Computed values

Within PBE+D3(BJ), Bi₃SbSe₃Te₃ (R3m, rhombohedral) (remark: without LO-TO splitting) is found to have a highest Γ-point phonon frequency of 175 cm^-1. Within r2SCAN+D3(BJ)-ATM, MoS₂Se₂W (P6̄m2, hexagonal) (uniaxial strain ∥ [11̄00]: +1.5%) is found to have a calculated band gap of 0.79 eV. In the lab, MoS2Se2W (alloy, P63/mmc) shows an optical gap of 1.74 eV (nanostructure, UV-Vis absorbance).